Calculated properties

## VO$_{2}$, (100) film, film thickness ~11 Å
r²SCAN results
density of states N(E) averaged over approximately E$_{F}$ ± 0.2 eV: 0.328 states/eV per atom
degree of spin polarisation around E$_{F}$: 100 %
largest single-site spin moment (m$_{max}$): 1.061 Bohr magnetons

## trigonal InScYN$_{3}$ (P3m1)
GGA-PBEsol results
unit-cell edge length a: 3.321 Å
c lattice constant: 7.946 Å

## orthorhombic NbTa$_{2}$Ge$_{4}$Si$_{2}$ (C222), (001) surface, thickness t = 13.4 Å
GGA-PBEsol results
surface energy σ: 2.06 J m-2

## rock-salt ScS (Fm$\bar{3}$m), neutral C at an interstitial site, 32-atom supercell, S-rich conditions
MACE-MPA-0 (machine-learned potential) results
E$_{form}$: 2.98 eV

## monoclinic RuVO$_{4}$ (P2$_{1}$/c), (010) surface, thickness t = 4.7 Å
DFT-LDA results
E$_{vac}$ − E$_{F}$: 5.85 eV

## α-GeSe (Pnma), sheet, 4 ML
PBE0@PBE results
calculated electronic band gap: 2.02 eV
lab value: GeSe (Pnma): band gap = 1.26 eV (nanostructure, 4 layers, diffuse reflectance)

## rhombohedral Al$_{4}$GaAs$_{3}$Sb$_{2}$ (R3m), (11$\bar{2}$0) surface, thickness t = 8.4 Å
GGA-PBE results
mean NN distance: 2.510 Å
slab thickness d between the centres of the outermost atoms: 7.329 Å
minimum interatomic distance: 2.451 Å

## Al2GeSiO7 (Cm), (010) surface, 11.8 Å film
r²SCAN results
IP: 7.38 eV

## rock-salt KH
GGA-PBE results
bulk modulus B: 14 GPa
lab value: bulk modulus = 15.6 GPa (powder, high-pressure X-ray diffraction)

## Lu2S3 (R-3c)
r²SCAN results
average volume per atom: 23.8 Å^3/atom

## monoclinic NiPtIr$_{2}$Si$_{4}$ (Pm), Zn at the Ir position (next to 2 Ir, 2 Ni and 6 Si), 1 in every 8 substituted
GGA-PBEsol results
density of states N(E) averaged over approximately E$_{F}$ ± 0.4 eV: 0.229 states/eV per atom

## monoclinic SnIn (C2/m), (010) surface, thickness t = 10.1 Å
PW91 results
remark: doubtful: it includes the strain energy of another functional's geometry
surface energy σ: 0.34 J m-2